Simulation summary

Formula  Symmetry  Case  Theory  Volume [Å³ per atom]  expt.
As1 P1 Pt10 Tl2  Pmmm  -  PET-OMAD-S (machine-learned potential)  16.2  -
elpasolite Cs₂LiYCl₆  -  at 1.5 GPa  PET-MAD-S 1.6+D3(BJ) (machine-learned potential)  26.7  Cs2LiYCl6 (Fm-3m) at ambient pressure: volume 28.82 Å³/atom (diffraction)